Computed values

## InNiRuSc [F-43m, #216]
hybrid DFT (HSE06) results
remark: without LO-TO splitting
highest Γ-point phonon frequency: 245 cm-1

## PbGe [C2/m], at 2 GPa
HSE12 results
volume: 30 Å³ per atom

## Mo$_2$Si [I4/mmm, #139]
DFT (PBEsol) results
phonon contribution to the basal-plane electrical resistivity at 300 K: 31.76 μΩ·cm
phonon-limited electrical resistivity ρ$_c$ at 300 K: 33.23 μΩ·cm
λ$_{ep}$: 0.736
electronic mean free path at T = 300 K: 3.485 nm

## Al$_2$Zn$_5$S$_8$ [I-4m2, #119]
PET-OMat-S (machine-learned potential) results
elastic modulus C$_{44}$: 43.81 GPa
Poisson's ratio (Voigt–Reuss–Hill average): 0.269
longitudinal acoustic velocity (polycrystalline average): 5.367 km/s
S-wave velocity of the polycrystalline material: 3.015 km/s
elastic-constant Debye temperature T$_D$: 364.4 K

## TaMg$_3$N$_3$ [Cmcm, #63], under biaxial strain of -1% in the (100) plane
DFT (r2SCAN) results
lattice parameter a: 7.889 angstrom
b: 10.49 angstrom
lattice parameter c: 4.381 angstrom
density: 5.419 g/cm^3
average nearest-neighbor distance: 2.022 angstrom
minimum distance from N to its nearest neighbors: 1.918 angstrom

## ZnBaO$_2$ [Cmcm, #63]
hybrid DFT (HSE06) results
calculated min. direct gap: 3.846 eV

## AlAu$_6$Ta [P4/mmm, #123]
DFT (PBEsol) results
wavenumber of the lowest-lying optical phonon at the Brillouin zone centre (negative if imaginary): -50.41 cm-1

## half-Heusler SnPdZr
r2SCAN+rVV10 results
volume: 21 Å³ per atom
experiment: volume = 21.05 Å³/atom (diffraction)

## BeSe [P-3m1, #164]
HSE06+BSE results
binding energy E$_{bind}$ of the lowest momentum-direct exciton: 0.549 eV
n at 589 nm including e–h interaction: 2.491

## CdSrCs$_2$Br$_6$ [Fm-3m, #225]
DFT (PBEsol) results
calculated min. direct gap: 3.056 eV

## ZnSrO$_2$ [Pnma, #62], pressurized to 4 GPa
rMS-RPBEl results
calculated band gap: 2.6 eV
experiment: ZnSrO2 (Pnma): band gap = 3.95 eV (nanostructure, optical absorption edge)

## Pd$_{10}$TaZr [C2/m, #12]
DFT (r2SCAN) results
electronic density of states near the Fermi level (within about 0.4 eV): 0.458 states/eV per atom

## CdCoRhSc [Imm2, #44]
PET-OMat-S (machine-learned potential) results
maximum zone-centre vibrational frequency of the computational cell: 217.7 cm-1

## Ge$_3$C [R3m, #160]
DFT (r2SCAN) results
remark: doubtful
phonon contribution to the basal-plane electrical resistivity at 300 K: 44.06 μΩ·cm
phonon-limited electrical resistivity ρ$_c$ at 300 K: 254.7 μΩ·cm
λ$_{ep}$: 0.219
electronic mean free path at T = 300 K: 13.67 nm

## NiIr$_2$ [P-3m1, #164], -2% strain applied along the [11-20] axis
DFT (r2SCAN) results
volume: 13 Å³ per atom

## RbCd2BO3Cl2 [R32]
r2SCAN+D4 results
calculated band gap: 3.0 eV

## ZnHgSSe [P3m1, #156], under biaxial strain of +1% in the (0001) plane
DFT (r2SCAN) results
lattice parameter a: 4.083 angstrom
lattice parameter c: 6.787 angstrom
density: 6.388 g/cm^3
average nearest-neighbor distance: 2.465 angstrom
minimum distance from Hg to its nearest neighbors: 2.527 angstrom
longest Hg–X distance (X = first-shell neighbor): 2.633 angstrom

## In$_2$O$_3$ [C2/m, #12]
DFT (PBEsol) results
ΔH$_f$: -1.6 eV per atom
experiment: In2O3 (Ia-3): formation enthalpy = -925.8 kJ/mol (298 K, Kubaschewski thermochemical tables)

## Sn$_2$Ge$_4$SeTe$_5$ [P3m1, #156]
DFT (r2SCAN) results
remark: without LO-TO splitting
highest Γ-point phonon frequency: 179 cm-1

## chalcopyrite CuBS$_2$, under biaxial strain of +3% in the (110) plane
DFT (r2SCAN) results
ε(0): 10

## Nb$_3$TiB$_4$ [Pmm2, #25]
DFT (r2SCAN) results
λ$_{ep}$: 0.237
electronic mean free path at T = 300 K: 12.99 nm

## TiGaB [P-6m2]
hybrid DFT (HSE06) results
volume: 12 Å³ per atom

## L21 InPd$_2$Mn
DFT (r2SCAN) results
remark: without LO-TO splitting
highest Γ-point phonon frequency: 183 cm-1

## NbMg$_2$O$_3$ [C2/m, #12]
DFT (PBEsol) results
volume: 10 Å³ per atom

## GaGeO$_3$ [P-31m, #162]
hybrid DFT (HSE06) results
remark: doubtful
directional harmonic mean hole mass ⟨1/m$_h$*⟩⁻¹: 0.537 m_e

## Si$_3$Te$_4$ [R-3m, #166], keeping the Ge$_3$Te$_4$ lattice
r2SCAN+rVV10 results
remark: without LO-TO splitting
highest Γ-point phonon frequency: 310 cm-1

## Zn$_4$MgS$_4$Se [R3m, #160]
rev-vdW-DF2+U results
calculated band gap: 1.8 eV

## Ti$_2$SiGeO$_8$ [I-4m2, #119]
DFT (PBEsol) results
wavenumber of the lowest-lying optical phonon at the Brillouin zone centre (negative if imaginary): 121.7 cm-1
mean electronic dielectric constant ε$_∞$: 5.949
n$_{avg}$ (long-wavelength limit, mean over directions): 2.439
linear birefringence (e-ray index minus o-ray index): 0.017

## Fe3Ge [Pm-3n]
PBEsol+DMFT results
highest long-lived on-site d-electron moment in the paramagnetic (PM) phase: 1.703 Bohr magnetons
highest instantaneous on-site magnetic moment of the d electrons: 2.306 Bohr magnetons
quasiparticle mass enhancement 1/Z: 4.136

## Al$_2$Ga$_2$InAs$_5$ [I-4m2, #119]
DFT (r2SCAN) results
volume: 24 Å³ per atom

## Sn$_2$HgBeAs$_4$ [I-4, #82]
DFT (r2SCAN) results
wavenumber of the lowest-lying optical phonon at the Brillouin zone centre (negative if imaginary): 47.15 cm-1

## SrGeNb$_2$O$_8$ [C2/m, #12], under biaxial strain of -3% in the (001) plane
DFT (PBEsol) results
strain energy: 9.389 meV atom⁻¹
mean biaxial stress (tension positive): -3.314 GPa